## monoclinic Cu3I2ClBr6 (C2/m, monoclinic)
r²SCAN results
volume: 27.6 A^3/atom

## monoclinic intermetallic Ba2SnIn (Cm, monoclinic), -1.5% uniaxial strain along [100]
PBEsol results
remark: doubtful: it relaxed to a cell whose proportions differ from the given one's by over 8%
volume: 44.1 A^3/atom

## trigonal strontium barium arsenide (SrBa2As2) (P-3m1, trigonal)
r²SCAN results
volume: 36.6 A^3/atom

## tetragonal Ca3PBrCl2 (P4/mmm, tetragonal)
r2SCANh results
volume: 27.2 A^3/atom

## orthorhombic Br3F (Cmc21, orthorhombic)
HSE06+D3 results
volume: 31.4 A^3/atom

## CuHg2InS4 (Cm)
r²SCAN results
volume: 23.6 A^3/atom

## rhombohedral C4F6 (R-3m, rhombohedral), at 6 GPa
LDA results
volume: 9.8 A^3/atom

## Be4FeGe (F-43m)
AM05 results
volume: 8.7 A^3/atom

## cubic intermetallic Cr3Ni (Pm-3n, cubic), +1% biaxial strain in the (001) plane
AM05 results
volume: 11.1 A^3/atom

## monoclinic Nb3Mo2VC2N4 (Cm, monoclinic)
r²SCAN results
volume: 10.4 A^3/atom

## rhombohedral Cu8SF6 (R-3, rhombohedral)
PBEsol results
volume: 11.8 A^3/atom

## cubic intermetallic Nb6NiPt (Pm-3, cubic)
LDA results
volume: 16.1 A^3/atom

## orthorhombic titanium monoboride (TiB) (Pnma, orthorhombic)
r²SCAN results
volume: 10.6 A^3/atom
experiment: volume 10.67 Å³/atom (diffraction)

## monoclinic iron vanadium phosphide (FeV3P4) (Pm, monoclinic)
r²SCAN results
remark: doubtful
volume: 13.1 A^3/atom

## trigonal ordered Mg0.25Cd0.75Se0.25Te0.75 (P3m1, trigonal), -1.2% biaxial strain in the (0001) plane
PBEsol results
volume: 32.0 A^3/atom

## monoclinic ordered Hf0.5Zr0.5Se1.75Te0.25 (Cm, monoclinic)
rVV10 results
volume: 26.7 A^3/atom

## orthorhombic intermetallic CaNi2Pd2In6 (Amm2, orthorhombic)
r²SCAN results
volume: 19.7 A^3/atom

## trigonal cesium zinc cobalt hydride (CsZnCoH6) (P312, trigonal)
LDA results
volume: 11.3 A^3/atom

## triclinic ordered LiCNSe0.5S0.5 (P1, triclinic)
PBEsol results
volume: 21.7 A^3/atom

## Sn5Se3Te2 (C2/m), at 1.5 GPa
r²SCAN results
volume: 28.3 A^3/atom

## 6H-zinc(II) sulfide
vdW-DF results
volume: 21.7 A^3/atom
experiment: ZnS (8-layer polytype, P63mc): volume 19.71 Å³/atom (diffraction)

## monoclinic auric chloride (AuCl3) (P21/c, monoclinic), -1.5% uniaxial strain along [100]
r2SCAN+D3(BJ) results
volume: 25.7 A^3/atom
experiment: unstrained AuCl3 (P21/c): volume 26.81 Å³/atom (diffraction)

## stannite Cu2HgGeS4 (I-42m, tetragonal), +2% biaxial strain in the (100) plane
r2SCAN+D3(BJ)-ATM+SOC results
volume: 19.9 A^3/atom
experiment: unstrained Cu2HgGeS4 (I-42m): volume 19.84 Å³/atom (diffraction)

## orthorhombic intermetallic Y2ReRu2 (Immm, orthorhombic)
LDA results
volume: 19.2 A^3/atom

## monoclinic copper bismuth sulfide (CuBi2S4) (C2/m, monoclinic)
PBEsol results
volume: 21.5 A^3/atom

## Sr4Zn2N2AsP (Pm)
PBEsol results
volume: 21.5 A^3/atom

## rhombohedral Pb4SnSe3Te2 (R3m, rhombohedral), +0.75% biaxial strain in the (11-20) plane
PBEsol results
volume: 30.2 A^3/atom

## monoclinic CH7N7O4 (Pc, monoclinic), +0.75% biaxial strain in the (001) plane
r2SCAN+D3(BJ) results
volume: 9.0 A^3/atom
experiment: unstrained CH7N7O4 (Pc): volume 9.59 Å³/atom (293 K, diffraction)

## orthorhombic ordered Co2TaSi1.5Ge0.5 (Amm2, orthorhombic)
r²SCAN results
volume: 12.7 A^3/atom

## monoclinic In4NP2As (Pm, monoclinic), -3% biaxial strain in the (100) plane
SG4 results
volume: 22.1 A^3/atom

## trigonal ordered InSe0.75S0.25 (P3m1, trigonal)
r2SCAN+D3(BJ) results
volume: 28.8 A^3/atom

## hexagonal krypton (Kr) (P63/mmc, hexagonal)
HSE06+D3 results
volume: 57.0 A^3/atom